{"formula": "iron monoarsenide", "sg": "F4̄3m", "xc": "PET-OMat-S (machine-learned potential)", "volume [Å³ per atom]": 18.2, "experimental value": "FeAs (Pnma): volume 13.81 Å³/atom (diffraction)"}
{"formula": "HfSiN₂O", "sg": "P2₁", "xc": "PBE", "bulk modulus [GPa]": 94}